First-principles data

Q: What does HSE06@PBE give for Zr₃HfO₈ (space group P4̄m2) (+3.6% uniaxial deformation along [001])?
A: The theoretical minimum direct energy gap is 6.252 eV.

Task: estimate the r²SCAN result for BaSrHf2O6 (space group P4/mmm) (+1.5% biaxial strain in the (001) plane).
Answer: theoretical minimum direct energy gap 4.401 eV

Task: estimate the HSE03 result for hexagonal lithium iodide ((0001) in-plane biaxial strain of -2.25%, no out-of-plane cell relaxation).
Answer: theoretical minimum direct energy gap 5.378 eV
In experiments on LiI (P63mc), the optical gap is 6.12 eV (film, exciton spectrum).

Task: estimate the HSE06@PBE result for Zr₂HfSiO₈ (space group P4̄m2).
Answer: theoretical minimum direct energy gap 3.160 eV

Task: estimate the PBE0@PBE result for Pb₂SbPO₆ (space group Fm3̄m) (keeping the Ba₂SbPO₆ lattice).
Answer: theoretical minimum direct energy gap 4.082 eV

Q: What does HSE06@PBE give for Li3Hg2SbO6 (space group C2/m)?
A: The theoretical minimum direct energy gap is 2.366 eV.

Q: What does HSE06@PBE give for InGaAl2Sb4 (space group Cm) (+1% uniaxial strain along [001], other dimensions held)?
A: The theoretical minimum direct energy gap is 1.008 eV.

Task: estimate the PBE+D3(BJ) result for Pd3P2S8 (space group P-3m1).
Answer: theoretical minimum direct energy gap 1.564 eV

Q: What does HSE give for SnAg₂BaS₄ (space group I222) (strained +6.75% in shear between [100] and [010])?
A: The theoretical minimum direct energy gap is 1.669 eV.

Task: estimate the LAK result for HfZrSi2O8 (space group I-4m2) (-0.8% biaxial strain in the (001) plane).
Answer: theoretical minimum direct energy gap 5.714 eV

Task: estimate the PW91 result for Pb₂STe (space group P4/mmm).
Answer: theoretical minimum direct energy gap 0.150 eV

Q: What does GGA-PBE give for MgSrSeTe (space group R3m)?
A: The theoretical minimum direct energy gap is 1.763 eV.

Q: What does WC give for AlGa₃P₄ (space group P3m1) (+2% strain along [0001], no Poisson relaxation)?
A: The theoretical minimum direct energy gap is 1.543 eV.

Q: What does PBE+D3(BJ) give for BiSb₃S₃Te₃ (space group R3m) (-2% uniaxial deformation along [100])?
A: The theoretical minimum direct energy gap is 0.344 eV.

Q: What does PW91 give for BePbS₂ (space group P6̄m2)?
A: The theoretical minimum direct energy gap is 1.151 eV.

Q: What does LDA give for rock-salt potassium iodide?
A: The theoretical minimum direct energy gap is 3.699 eV.
Experiment gives it a band gap of 6.34 eV (rock salt, mostly low-temperature values).

Task: estimate the GGA-PBE result for tetragonal hafnium oxide (-2% (001) biaxial strain).
Answer: theoretical minimum direct energy gap 4.760 eV
When unstrained HfO2 (phase not stated) is measured, the smallest direct gap is 5.9 eV.

Task: estimate the HSE06@PBE result for In₂GeSiO₇ (space group Cm) ((001) in-plane biaxial strain of +3%, no out-of-plane cell relaxation).
Answer: theoretical minimum direct energy gap 3.708 eV

Task: estimate the LDA result for HgMgSeTe (space group Pmm2).
Answer: theoretical minimum direct energy gap 0.472 eV

Q: What does PBEsol+D3(BJ) give for AlBN2 (space group P3m1) (at 4 GPa)?
A: The theoretical minimum direct energy gap is 5.124 eV.

Q: What does GW (G0W0 from PBE) give for ScHO₂ (space group R3̄m)?
A: The theoretical minimum direct energy gap is 6.819 eV.

Q: What does HSE give for CaSr₂F₆ (space group Immm) (at a pressure of 5 GPa)?
A: The theoretical minimum direct energy gap is 9.601 eV.

Q: What does PBE+D3(BJ) give for AgCuO (space group Cmcm)?
A: The theoretical minimum direct energy gap is 1.002 eV.

Task: estimate the GW (G0W0 from PBE) result for PtSnS₄ (space group C2/m) (+3% (001) biaxial strain).
Answer: theoretical minimum direct energy gap 1.922 eV